DFT results

Ag<sub>3</sub>NOF<sub>8</sub> in P4/n, No. 85; r2SCAN+rVV10; volume per atom: 13.7 A^3/atom
Tl<sub>4</sub>RaSe<sub>7</sub> in Pc, No. 7, NM calculation; r2SCAN+rVV10; volume per atom: 31.5 A^3/atom
PtNbO<sub>2</sub> in P-6m2, No. 187; DFT (r2SCAN); volume per atom: 12.0 A^3/atom
Al2O3 in C2/m; DFT (r2SCAN); volume per atom: 13.1 A^3/atom [measured: Al2O3 (R-3c): volume 8.47 Å³/atom (diffraction)]
AlN; DFT (r2SCAN); volume per atom: 10.4 A^3/atom [measured: volume 10.43 Å³/atom (diffraction)]
AgCuO<sub>3</sub> in Cc, No. 9; hybrid DFT (HSE06); volume per atom: 11.4 A^3/atom
CaVO<sub>3</sub> in Pnma, No. 62; r2SCAN+U; volume per atom: 13.8 A^3/atom
Sr<sub>2</sub>AlVO<sub>6</sub> in Fm-3m, No. 225; r2SCAN+rVV10; volume per atom: 10.8 A^3/atom
NiGeS in Pmn21; r2SCAN+rVV10; volume per atom: 15.0 A^3/atom
TaW<sub>2</sub>GeSi<sub>5</sub> in C2, No. 5; DFT (r2SCAN); volume per atom: 13.9 A^3/atom
NiTiTe<sub>3</sub> in R-3, No. 148; DFT (r2SCAN); volume per atom: 24.5 A^3/atom
Sc6Ti2O13 in Amm2; DFT (LDA); volume per atom: 12.3 A^3/atom
YCdZn<sub>2</sub>P<sub>3</sub> in Cmc2<sub>1</sub>, No. 36; r2SCAN+rVV10; volume per atom: 20.3 A^3/atom
LaRu2IrB2 in Cmmm; DFT (r2SCAN); volume per atom: 13.6 A^3/atom
MgVO<sub>3</sub> in Cmcm, No. 63; r2SCAN+U; volume per atom: 13.9 A^3/atom [measured: MgVO3 (Cmmm): volume 13.88 Å³/atom (diffraction)]
CsHgScSeS<sub>2</sub> in Cmcm, No. 63; HSEsol; volume per atom: 27.2 A^3/atom